crystal, symmetry, case, method, result, observed
CoNi2Ga3, P4/mmm, pressurized to 4 GPa, OFR2, density of electronic states g(E) within roughly 0.2 eV on either side of the Fermi level 0.504 states/eV per atom, -
Ti4RhPd, P4/mmm, -2% biaxial strain in the (001) plane, OFR2, density of electronic states g(E) within roughly 0.2 eV on either side of the Fermi level 0.623 states/eV per atom; strain energy per atom 6.847 meV atom⁻¹; mean biaxial stress (tension positive) -2.982 GPa, -
VTa3, P4/mmm, same cell size and shape as VW3, r²SCAN, "density of electronic states g(E) within roughly 0.2 eV on either side of the Fermi level 1.328 states/eV per atom; ⟨v_F⟩ 4.961 10⁵ m/s; isotropically averaged Drude plasma energy 9.043 eV; basal-plane Drude plasma energy ħω_p 8.998 eV; unscreened plasma frequency along c 9.131 eV; bulk resistivity × MFP, directional mean 3.847 10⁻¹⁶ Ω m²", -
Ru2CoAl3, P4/mmm, -, WC, density of electronic states g(E) within roughly 0.2 eV on either side of the Fermi level 0.684 states/eV per atom, -
TaBSe, R-3m, -, vdW-DF2, density of electronic states g(E) within roughly 0.2 eV on either side of the Fermi level 0.190 states/eV per atom, -
AgCuPS4, I-4, -, AM05, density of electronic states g(E) within roughly 0.2 eV on either side of the Fermi level 0.648 states/eV per atom, -
Ag3HF2, P-3m1, -, MS0, density of electronic states g(E) within roughly 0.2 eV on either side of the Fermi level 0.073 states/eV per atom, -
NaCl-type CdSe, -, -, GGA-PBEsol, "density of electronic states g(E) within roughly 0.2 eV on either side of the Fermi level 0.312 states/eV per atom; ⟨v_F⟩ 4.184 10⁵ m/s; isotropically averaged Drude plasma energy 2.123 eV; bulk resistivity × MFP, directional mean 38.01 10⁻¹⁶ Ω m²", -
Au5Cu, P4/mmm, -, MS-PBEl, density of electronic states g(E) within roughly 0.2 eV on either side of the Fermi level 0.306 states/eV per atom, -
TaNi6Zn, P-6m2, -, r2SCAN+rVV10, density of electronic states g(E) within roughly 0.2 eV on either side of the Fermi level 0.665 states/eV per atom, -
Au2AgIn, I-4m2, -, BLYP, density of electronic states g(E) within roughly 0.2 eV on either side of the Fermi level 0.288 states/eV per atom; ⟨v_F⟩ 10.98 10⁵ m/s, -
TiHfSb, I4mm, -, GGA-PBEsol, density of electronic states g(E) within roughly 0.2 eV on either side of the Fermi level 1.009 states/eV per atom; ⟨v_F⟩ 2.405 10⁵ m/s; shear modulus (VRH average) 65.67 GPa; Hill Young's modulus E_H 167.5 GPa; C11 182.0 GPa; C12 109.9 GPa, -
MnCoZn4, P4/mmm, -, GGA-PBEsol, density of electronic states g(E) within roughly 0.2 eV on either side of the Fermi level 0.556 states/eV per atom; spin polarization near the Fermi level -16.53 %; largest atomic spin magnetic moment 2.633 Bohr magnetons, -
MoPdNi2Ge2, P4mm, uniaxial strain ε = -1% along [001], GGA-PBEsol, "density of electronic states g(E) within roughly 0.2 eV on either side of the Fermi level 0.834 states/eV per atom; strain energy per atom 0.763 meV atom⁻¹; uniaxial stress (+ tensile, − compressive) -1.824 GPa", -
Heusler ZrPd2Al, -, "(001) plane strained biaxially by +3%, remaining dimensions unchanged", GGA-PBEsol, density of electronic states g(E) within roughly 0.2 eV on either side of the Fermi level 0.705 states/eV per atom; ⟨v_F⟩ 3.906 10⁵ m/s; strain energy per atom 28.78 meV atom⁻¹; mean biaxial stress (tension positive) 8.843 GPa, -
TaRu, P4/nmm, on the lattice of VRu, LDA, density of electronic states g(E) within roughly 0.2 eV on either side of the Fermi level 0.651 states/eV per atom; ⟨v_F⟩ 4.428 10⁵ m/s, -
Ba2Cd2P2O, I4/mmm, same cell size and shape as Ba2Sr2P2O, LDA, density of electronic states g(E) within roughly 0.2 eV on either side of the Fermi level 0.296 states/eV per atom, -
Hf2NiAg, Fm-3m, -, LDA, density of electronic states g(E) within roughly 0.2 eV on either side of the Fermi level 1.066 states/eV per atom; ⟨v_F⟩ 3.647 10⁵ m/s, -
AgAl, P42/mmc, -, optPBE-vdW, density of electronic states g(E) within roughly 0.2 eV on either side of the Fermi level 0.322 states/eV per atom, -
CaYCuGa, F-43m, -, SG4, "density of electronic states g(E) within roughly 0.2 eV on either side of the Fermi level 0.585 states/eV per atom; ⟨v_F⟩ 4.765 10⁵ m/s; isotropically averaged Drude plasma energy 4.607 eV; bulk resistivity × MFP, directional mean 12.56 10⁻¹⁶ Ω m²", -
delta-AuSn, P63/mmc, +1.2% (0001) biaxial strain, r2SCAN+D3(BJ), density of electronic states g(E) within roughly 0.2 eV on either side of the Fermi level 0.313 states/eV per atom; ⟨v_F⟩ 12.11 10⁵ m/s; strain energy per atom 3.528 meV atom⁻¹; mean biaxial stress (tension positive) 2.030 GPa, -
Sr3InO, Pm-3m, -, GGA-PBEsol, "density of electronic states g(E) within roughly 0.2 eV on either side of the Fermi level 0.963 states/eV per atom; isotropically averaged Drude plasma energy 2.861 eV; bulk resistivity × MFP, directional mean 21.95 10⁻¹⁶ Ω m²", -
L21 CrCo2Al, -, -, PBEsol+SOC, density of electronic states g(E) within roughly 0.2 eV on either side of the Fermi level 1.024 states/eV per atom; largest atomic spin magnetic moment 1.505 Bohr magnetons; maximum absolute local orbital moment 0.014 Bohr magnetons, -
PdAuAgSn2, P3m1, -, r²SCAN, "density of electronic states g(E) within roughly 0.2 eV on either side of the Fermi level 0.301 states/eV per atom; isotropically averaged Drude plasma energy 5.753 eV; basal-plane Drude plasma energy ħω_p 6.305 eV; unscreened plasma frequency along c 4.447 eV; bulk resistivity × MFP, directional mean 14.43 10⁻¹⁶ Ω m²; ab-plane ρ × λ 12.35 10⁻¹⁶ Ω m²", -
TiPd2, I4/mmm, "+3% uniaxial strain along [100], other dimensions held", r²SCAN, "density of electronic states g(E) within roughly 0.2 eV on either side of the Fermi level 0.627 states/eV per atom; ⟨v_F⟩ 3.328 10⁵ m/s; strain energy per atom 6.214 meV atom⁻¹; uniaxial stress (+ tensile, − compressive) 4.709 GPa", -
Ti4As5, I4/m, -, HSE, density of electronic states g(E) within roughly 0.2 eV on either side of the Fermi level 0.287 states/eV per atom, -
ScHfO2, P63/mmc, -, r2SCAN+rVV10, density of electronic states g(E) within roughly 0.2 eV on either side of the Fermi level 0.409 states/eV per atom, -
B2 FeSi, -, "(111) plane strained biaxially by +2%, remaining dimensions unchanged", MS0, density of electronic states g(E) within roughly 0.2 eV on either side of the Fermi level 0.082 states/eV per atom; strain energy per atom 13.62 meV atom⁻¹; mean biaxial stress (tension positive) 10.50 GPa, -
half-Heusler LuPtBi, -, -, SCAN, density of electronic states g(E) within roughly 0.2 eV on either side of the Fermi level 0.043 states/eV per atom, -
Co2B, I4/mcm, -, GGA-PBEsol, density of electronic states g(E) within roughly 0.2 eV on either side of the Fermi level 1.047 states/eV per atom; spin polarization near the Fermi level -49.25 %; largest atomic spin magnetic moment 0.950 Bohr magnetons, "ordered moment = 0.76 μB (tetragonal I4/mcm, for Co, magnetization)"
BaPd2Al, P63/mmc, -, mBEEF, density of electronic states g(E) within roughly 0.2 eV on either side of the Fermi level 0.442 states/eV per atom, -
V2CuS4, Imm2, pressurized to 20 GPa, HSEsol, density of electronic states g(E) within roughly 0.2 eV on either side of the Fermi level 0.432 states/eV per atom, -